Calculated properties

Task: estimate the r2SCAN+rVV10 result for ordered CuI$_{0.25}$Br$_{0.5}$Cl$_{0.25}$ [P$\bar{4}$2m, tetragonal].
Answer: volume 22.4 Å³/atom

Q: What does G0W0 from r2SCAN give for chromium(II) orthosilicate (Cr$_{2}$SiO$_{4}$) [Fddd, orthorhombic]?
A: The least direct gap within one spin by G0W0 from r2SCAN is 4.04 eV, the splitting of the conduction edge between the spins by G0W0 from r2SCAN is 0.00 eV, the band gap by G0W0 from r2SCAN is 4.00 eV and the splitting of the valence edge between the spins by G0W0 from r2SCAN is 0.00 eV.

Q: What does r2SCAN give for ZnFe$_{2}$TcO$_{6}$ [R3, rhombohedral]?
A: The net moment is 0.70 μB/atom.

Q: What does r2SCAN give for Pd$_{3}$Pt$_{3}$In$_{2}$Ge [P$\bar{6}$2m, hexagonal]?
A: The density is 13.42 g/cm³, the energy above competing phases is 66 meV/atom, the cohesive energy is 4.69 eV/atom and the states at Fermi level is 0.36 per eV per atom.

Q: What does r2SCAN+rVV10 give for Ba3La2As4 [Cmcm] (no spin)?
A: The energy of formation is -1.45 eV/atom.

Task: estimate the r2SCAN result for SrIF [P4/nmm].
Answer: net moment 0.00 μB/atom

Q: What does r2SCAN+U give for Cs$_{2}$CoFeO$_{6}$ [Pm, monoclinic]?
A: The energy of formation is -1.09 eV/atom.

Q: What does r2SCAN+rVV10 give for RbPbIO$_{6}$ [P6$_{3}$22, hexagonal]?
A: The density is 5.42 g/cm³, the energy above competing phases is 46 meV/atom and the cohesive energy is 3.39 eV/atom.

Task: estimate the r2SCAN+U result for lead manganese tungstate [Fm3̄m, #225].
Answer: density 9.36 g/cm³ and energy above competing phases 44 meV/atom

Task: estimate the r2SCAN+rVV10 result for silicon dioxide (SiO$_{2}$) [P2$_{1}$/c, monoclinic].
Answer: volume 14.0 Å³/atom
Measurements on SiO2 (P3221) find a volume of 12.54 Å³/atom (diffraction).

Q: What does PBEsol give for Pb$_{2}$ReO$_{5}$ [C2/m, monoclinic]?
A: The density is 8.97 g/cm³.

Task: estimate the r2SCAN result for TlFeSe$_{2}$ [P3m1, trigonal].
Answer: gain of the lowest order found, collinear or not, over the try's own 27.0 meV per magnetic atom, gain of a non-collinear order with the crystal held 33.8 meV per magnetic atom, angle between the nearest spins that lie on no one line 120 °, gain of a non-collinear order over the lowest collinear one 27.0 meV per magnetic atom, gain of a non-coplanar order over the lowest flat or collinear one 0.0 meV per magnetic atom and lead of the lowest order, collinear or not, over parallel spins 294 meV per magnetic atom

Q: What does r2SCAN give for ReAlGe [P4/nmm, tetragonal]?
A: The bulk modulus is 204 GPa.

Task: estimate the r2SCAN result for willemite-II silicon nitride.
Answer: energy of formation -1.18 eV/atom
As measured, Si3N4 (phase not stated) has a formation enthalpy of -787.8 kJ/mol (298.15 K).

Task: estimate the r2SCAN+rVV10 result for ThSbAs [P4/nmm].
Answer: energy of formation -1.17 eV/atom

Task: estimate the r2SCAN result for KNiO$_{2}$ [I$\bar{4}$2d, tetragonal].
Answer: largest atomic moment 0.71 μB and magnetisation 0.21 T

Q: What does PBE give for CsCuS [Cmcm, orthorhombic]?
A: The density is 3.25 g/cm³ and the cohesive energy is 3.20 eV/atom.

Q: What does DD-r2SCANH with spin-orbit coupling give for Na2GeO3 [Cmc21]?
A: The calculated band gap is 7.26 eV.

Task: estimate the r2SCAN+rVV10 result for Na$_{3}$Ni$_{5}$O$_{10}$Br$_{2}$ [P1, triclinic].
Answer: volume 14.3 Å³/atom

Q: What does the RPA on the volume (on PBEsol's orbitals) give for FrLiMgI$_{4}$ [I222, orthorhombic]?
A: The volume by the RPA is 45.16 Å³ per atom.

Q: What does HSE06 give for Bi2Th3O8I2 [I4/mmm]?
A: The calculated least direct gap is 2.83 eV.

Q: What does HSE06 give for lithium metaborate (LiBO$_{2}$) [Cmc2$_{1}$, orthorhombic]?
A: The calculated least direct gap is 9.06 eV, the density is 3.00 g/cm³ and the energy above competing phases is 72 meV/atom.
When LiBO2 (P21/c) is measured, the optical gap is 7.56 eV (vacuum-UV transmission cutoff). When LiBO2 (phase not stated) is measured, the density is 2.18 g/cm³ (298 K, monoclinic).

Task: estimate the r2SCAN result for iron pyroborate (Fe$_{2}$B$_{2}$O$_{5}$) [P$\bar{1}$, triclinic].
Answer: largest atomic moment 3.37 μB

Task: estimate the r2SCANh result for beryllia (BeO) [F$\bar{4}$3m, cubic].
Answer: calculated band gap 8.69 eV
In the lab, BeO (wurtzite, P63mc) shows a band gap of 10.6 eV.

Task: estimate the r2SCAN+rVV10 result for potassium hexaiodorhenate(IV) (K$_{2}$ReI$_{6}$) [P4/mnc, tetragonal].
Answer: volume 38.2 Å³/atom
Experimentally, K2ReI6 (Pc) has a volume of 38.75 Å³/atom (295 K, diffraction).

Task: estimate the r2SCAN result for MoBeB [Pnma, orthorhombic].
Answer: shear modulus 180 GPa and Young's modulus 437 GPa

Task: estimate the PBE result for Na$_{5}$Ni$_{3}$H$_{12}$ [Im$\bar{3}$m, cubic].
Answer: energy of formation -0.15 eV/atom

Q: What does isotropic Eliashberg theory in PBEsol give for Ho$_{5}$Tl$_{3}$ [C2/m, monoclinic]?
A: The superconducting temperature by isotropic Eliashberg theory is 2.3 K.

Task: estimate the r2SCAN result for Li$_{2}$CuN [P6$_{3}$/mmc, hexagonal].
Answer: net moment 0.00 μB/atom

Task: estimate the r2SCAN result for SrPt [Fd-3m].
Answer: density 10.34 g/cm³, energy above competing phases 451 meV/atom, cohesive energy 4.19 eV/atom and states at Fermi level 0.53 per eV per atom

Q: What does PBE give for Be$_{4}$SiB$_{4}$ [Cc, monoclinic]?
A: The shear modulus is 180 GPa and the Young's modulus is 401 GPa.

Task: estimate the PBEsol result for MoBe22 [Fd-3m] (compare: mixture).
Answer: volume in PBEsol 8.31 Å³ per atom and formation energy in PBEsol -0.046 eV per atom